## Ba2Ca7Se3Te6 (Cm)
MS1 results
remark: doubtful: it includes the strain energy of another functional's geometry
energy of mixing from Ca3SeTe2 and Ba3SeTe2 in the P-3m1 structure: 32.30 meV/atom

## chalcopyrite AGS, point defect Fe<sub>Ga</sub>, 1 in every 8 substituted
HSE06 results
theoretical widest gap near the Fermi level: 1.814 eV
theoretical gap between filled and empty levels: 1.814 eV
net spin moment of the cell: 5 μB
largest spin moment on one atom: 3.877 μB
observed: undoped AgGaS2 (chalcopyrite, I-42d): band gap 2.55 eV

## ZrTi<sub>2</sub>SnS<sub>8</sub> (P2/m), point defect Sb<sub>Sn</sub>, 1 in every 4 substituted
r2SCAN+D3(BJ)+SOC results
remark: doubtful: it includes the strain energy of another functional's geometry
substitution energy: 0.8 eV

## Hf<sub>3</sub>Zr<sub>4</sub>N<sub>7</sub> (R3), point defect V<sub>Zr</sub><sup>0</sup> (site 1 of 2), 28 atoms per supercell, pure elements as reference
PBEsol results
remark: doubtful
formation energy: 2.7 eV

## LaGa3 (P63/mmc), Si substituting for Ga, 1 in 18
r2SCAN results
lattice constant a: 6.624 Å
lattice constant c: 4.520 Å
mean distance from the doped site to its 6 nearest neighbours: 2.703 Å
change in volume per atom: -0.715 %

## Y<sub>2</sub>Pt<sub>3</sub>CuGa<sub>4</sub> (C222), point defect Lu<sub>Y</sub>, 1 in every 6 substituted
PBEsol results
lattice constant a: 5.747 Å
lattice constant b: 5.762 Å
lattice constant c: 10.69 Å
mean distance from the doped site to its 16 nearest neighbours: 3.238 Å
change in volume per atom: -0.428 %

## VSn<sub>4</sub>S<sub>5</sub>Se<sub>5</sub> (P3m1), point defect Li<sub>i</sub><sup>0</sup>, 45-atom host supercell
LDA results
density of states within about 0.4 eV of the Fermi level: 0.324 states/eV per atom
spin polarisation near the Fermi level: 47.44 %

## Mg<sub>2</sub>NbRh<sub>4</sub>In (P4/mmm), point defect Au<sub>Rh</sub>, 1 in every 16 substituted
HISS results
density of states within about 0.4 eV of the Fermi level: 0.282 states/eV per atom

## RuTlF6 (R-3), Pb substituting for Ru, 1 in 4
LDA results
theoretical gap between filled and empty levels: 0.000 eV

## α-dimagnesium tricarbide, point defect Re<sub>Mg</sub>, 6.25% Re substitution
HISS results
theoretical widest gap near the Fermi level: 1.183 eV
theoretical gap between filled and empty levels: 1.183 eV
net spin moment of the cell: 1 μB
largest spin moment on one atom: 0.452 μB

## Ga<sub>2</sub>PAs (Pm)
HSE06 results
theoretical widest gap near the Fermi level: 1.877 eV
theoretical gap between filled and empty levels: 1.877 eV
observed: Ga2PAs (alloy, F-43m): band gap 2.0 eV (300 K)

## HfMo2O8, sheet
TASK results
electron affinity: 5.0 eV

## Zr3MoZn2 (Cmmm)
r2SCAN results
volume: 19 Å³ per atom

## InGeGaTe3 (P3m1), Zn substituting for Ga, 1 in 4
r2SCAN results
density of states within about 0.4 eV of the Fermi level: 0.343 states/eV per atom

## InGa<sub>2</sub>Al<sub>3</sub>N<sub>6</sub> (P31m)
r2SCAN+D3(BJ) results
theoretical widest gap near the Fermi level: 2.676 eV
theoretical gap between filled and empty levels: 2.676 eV

## Zr<sub>3</sub>N(11-20) surface (R-3c), 14.0 Å slab
HSE06 results
work function: 3.0 eV

## La2CuO4 (Cmce), Cd substituting for La, 1 in 8
HSE06 results
density of states within about 0.4 eV of the Fermi level: 0.112 states/eV per atom

## Ca<sub>2</sub>AgO<sub>6</sub>I (R3), point defect Pd<sub>Ag</sub>, 1 in every 4 substituted
PET-OMat-S (machine-learned potential) results
substitution energy: 1.2 eV

## Mg<sub>3</sub>La<sub>3</sub>Au<sub>2</sub>In (P31m)
vdW-DF3-opt2 results
density of states within about 0.4 eV of the Fermi level: 0.778 states/eV per atom

## LiYCu<sub>2</sub>P<sub>2</sub>(10-10) surface (P-3m1), 3.4 Å slab
r2SCAN+rVV10 results
work function: 4.2 eV

## Na<sub>10</sub>SrSn<sub>12</sub> (I-43m), point defect Pb<sub>Sn</sub>, 1 in every 24 substituted
optB88-vdW results
remark: doubtful: it includes the strain energy of another functional's geometry
substitution energy: 0.2 eV

## trinickel phosphide (P1), point defect Cl<sub>P</sub>, 1 in every 8 substituted
r2SCAN+rVV10 results
density of states within about 0.4 eV of the Fermi level: 0.675 states/eV per atom

## Tl<sub>2</sub>Se<sub>5</sub>(010) surface (C2/m), 12.3 Å slab
PET-OMat-S (machine-learned potential) results
surface energy: 0.1 J/m²

## Zr<sub>3</sub>Co<sub>8</sub>In (P3m1), point defect Pd<sub>Co</sub> (site 2 of 4), 1 in every 24 substituted
PBEsol results
density of states within about 0.4 eV of the Fermi level: 1.241 states/eV per atom
spin polarisation near the Fermi level: -25.95 %
net spin moment of the cell: 13.7 μB
largest spin moment on one atom: 0.781 μB